DFT results

formula, space group, case, expt., functional, remark, result
InO₃Ta, "C2/m, #12", -, -, r²SCAN, -, net moment 0.00 μB per atom
RuNb8Mo3O32, P1, -, -, r²SCAN, -, density 4.42 g/cm³; energy above competing phases 41 meV/atom; cohesive energy 6.21 eV/atom
In₅Te₆, "C2/m, #12", -, -, r2SCAN+rVV10, -, calculated band gap 0.00 eV
Ce₂InO₂, "I4/mmm, #139", -, -, r²SCAN, -, density 6.47 g/cm³; energy above competing phases 14 meV/atom; cohesive energy 5.82 eV/atom; states at Fermi level 0.88 per eV per atom
wurtz-stannite Ag2HgGeS4, Pmn21, elements: metals, -, r²SCAN, -, energy of the cheapest swap of two unlike atoms 0.16 eV
(112) Ga₃Ti₅ surface, "I4/mcm, #140", -, -, r²SCAN, -, surface energy 1.94 J/m²
Nb₄PdRh₂Se₁₂, "C2/m, #12", -, -, r2SCAN+rVV10, -, "barrier to sliding 4.57 meV/Å²; barrier to sliding, at the harder gap if there are two 4.57 meV/Å²"
Cu₃S₈Sn₃, "R3̄m, #166", -, -, r2SCAN+rVV10, -, calculated band gap 0.00 eV
BiDy₂FeO₇, "Imma, #74", -, -, r2SCAN+U, -, free energy of adsorbed OH 1.95 eV
Zn5Te4Se, I-4, -, -, r2SCAN+rVV10, -, net moment 0.00 μB per atom
Hf₄NdO₁₄Sc₃, "R3̄m, #166", -, -, HSE, 4f levels left out, calculated band gap 4.15 eV
K₂Se₂Zn, "Ibam, #72", -, -, r²SCAN, -, binding energy of a hydrogen-like donor 73.0 meV; orbital radius of a hydrogen-like donor 12.9 Å; static permittivity that screens a point charge 7.9
AsGa, "I4/mmm, #139", -, -, r2SCAN+rVV10, -, states at Fermi level 0.381 per eV per atom
C₈Hf₁₅N₈Pd, "P1, #1", -, -, r²SCAN, -, density 12.76 g/cm³; energy above competing phases 91 meV/atom; cohesive energy 7.63 eV/atom; states at Fermi level 0.16 per eV per atom
CsCl-type FeSi, -, -, "FeSi (P213): shear modulus = 116.5 GPa (ultrasonic interferometry with synchrotron X-rays), Young's modulus = 310 GPa", r²SCAN, -, shear modulus 138 GPa; Young's modulus 355 GPa
NdRh2GeSi, P4/mmm, -, -, r²SCAN, -, density 8.55 g/cm³; energy above competing phases -2 meV/atom; states at Fermi level 0.45 per eV per atom
Bi4SeS5, C2/m, -, -, HSE, -, calculated least direct gap 1.05 eV
Mg₂O₃Zn, "P3̄m1, #164", "ion: Mn2+, site: Mg", -, "a hybrid's calculation of manganese's light (HSE06 ΔSCF on r2SCAN+U's structure, scaled to measurement)", -, energy of Mn²⁺'s emission 1.67 eV
(010) MgO₄Zn₃ surface, "Pmn2₁, #31", -, -, r²SCAN, -, adsorption energy of whole H2 in r2SCAN -0.15 eV
(001) GeS₄Zn₂ surface, "I4̄, #82", -, -, RPBE, -, adsorption energy of H by RPBE 0.53 eV
CdMgO₄Pb, "Imma, #74", -, -, r2SCAN+rVV10, -, shear modulus 45 GPa; Young's modulus 120 GPa
(211) Ge₂HfZr₂ surface, "P4/mbm, #127", -, -, r2SCAN+rVV10, -, surface energy 2.06 J/m²
BaCuFSe, "P4/nmm, #129", -, -, an optimally tuned hybrid (PBE-based), -, tuned share of exact exchange at short range 25.9 %; spread of the Wannier function that it's tuned on 2.41 Å²
Al₃TaZr₄, "I4/mcm, #140", -, -, r²SCAN, -, "spin polarisation of the current, negative for the minority spin 0.00 %; lowest plasma frequency of any direction 1.56 eV; highest plasma frequency of any direction 1.80 eV; resistivity times mean free path 36.5 10⁻¹⁶ Ω m²; resistivity times mean free path, along the best axis 31.5 10⁻¹⁶ Ω m²; resistivity times mean free path, along the worst axis 39.7 10⁻¹⁶ Ω m²"
NTi₂Zn MAX phase, -, -, -, r²SCAN, -, net moment 0.00 μB per atom
As₄MgSn₂Zn, "I4̄, #82", aluminum at the tin position (AlSn), -, a hydrogen-like model (on r2SCAN+rVV10's band mass), a hydrogen-like estimate, "defect's acceptor level, above the valence-band top 0.02 eV; defect's deepest level, from the nearer band edge 0.02 eV"
Ba2Hf3Nb4O18, P21/c, -, -, HSE, -, calculated least direct gap 4.97 eV
Gd₂I₂Sn, "P3̄m1, #164", -, -, r2SCAN+rVV10, -, bulk modulus 24 GPa
As₂Ca₂PPt₄, "I4̄m2, #119", -, -, r²SCAN, -, density 10.16 g/cm³; energy above competing phases 34 meV/atom; cohesive energy 4.96 eV/atom; states at Fermi level 0.61 per eV per atom
In₃Sc₃Zr₂, "Immm, #71", -, -, r²SCAN, -, elongation of the equilibrium shape 1.1; flatness of the equilibrium shape 1.217; mean surface energy of the equilibrium shape 1.25 J/m²; formation energy of a 5 nm particle -0.201 eV per atom; sphericity of the equilibrium shape 0.92
Bi₂Se, "P3̄m1, #164", -, -, r2SCAN+D4, -, volume 32.0 Å³ per atom
Be₈Cd₇P₃₂PbSn₁₆, "P4̄, #81", -, -, r2SCANh, -, calculated band gap with spin-orbit coupling 0.49 eV; density 4.53 g/cm³; energy above competing phases 55 meV/atom